PBEsol predicts that Al₂Hf₃Ti₃C₄ (P3̄m1) has an electronic DOS in a window of about ±0.4 eV centered on the Fermi energy of 0.287 states/eV per atom.

LDA gives Zn₃CSe (Pmmm) an electronic DOS in a window of about ±0.2 eV centered on the Fermi energy of 0.152 states/eV per atom.

SevenNet-0+D3(BJ) (machine-learned potential) predicts that ScGaCu₂O₄ (P3̄m1) has a C44 of 12.81 GPa.

PBEsol gives zinc-blende FeN (F4̄3m) (-2.4% (001) biaxial strain) (remark: without LO-TO splitting) a maximum zone-center phonon frequency (no LO-TO splitting) of 676 cm⁻¹.

r²SCAN gives RhMnLi₂F₇ (Ima2) a maximum atom-resolved spin moment of 4.560 μB.

PET-OMAD-S (machine-learned potential) gives GeSi₂O₆ (C2) (ε_[001] = -1%, uniaxial) (remark: without LO-TO splitting) a maximum zone-center phonon frequency (no LO-TO splitting) of 1085 cm⁻¹.

PBE gives hexagonal La₂O₃ (P3̄m1) (ε_[112̄0] = +3%, uniaxial) an E(ε) − E(0) of 4.002 meV/atom and an axial stress under uniaxial loading (tensile positive) of 2.557 GPa.

PBE+D3(BJ) predicts that P (Cmce) (-0.5% (010) biaxial strain) has a V/N of 17.5 Å3/atom. As measured, unstrained P (Cmce) has a volume of 19.03 Å³/atom (293 K, diffraction).

PBEsol predicts that MnPb (Pm-3m) has a V/N of 20.7 Å3/atom.

vdW-DF-C09 predicts that SnZrTe₄ (P3̄m1) has a compression modulus of 33 GPa.

PBEsol predicts that Ni₄Ti₄GeSi₃ (Pm) (sheared by +4.5% between the [010] and [001] axes) has an electronic DOS in a window of about ±0.4 eV centered on the Fermi energy of 0.530 states/eV per atom, an E(ε) − E(0) of 9.545 meV/atom and a shear stress τ of 5.234 GPa.

HSE06@PBE predicts that AlGa₂InO₆ (R3) has a computed VBM–CBM gap of 4.31 eV.

MS2 gives TaZrGe₂ (Pmm2) (at a pressure of 2.5 GPa) an electronic DOS in a window of about ±0.2 eV centered on the Fermi energy of 0.445 states/eV per atom.

PBEsol gives InGaAsP (I212121) a computed VBM–CBM gap of 0.39 eV.

PET-OMat-S (machine-learned potential) gives TiTa₂C₃ (P3̄m1) a V/N of 10.9 Å3/atom.

PBEsol predicts that B2 ZrCu (-1% (111) biaxial strain) has a V/N of 16.6 Å3/atom.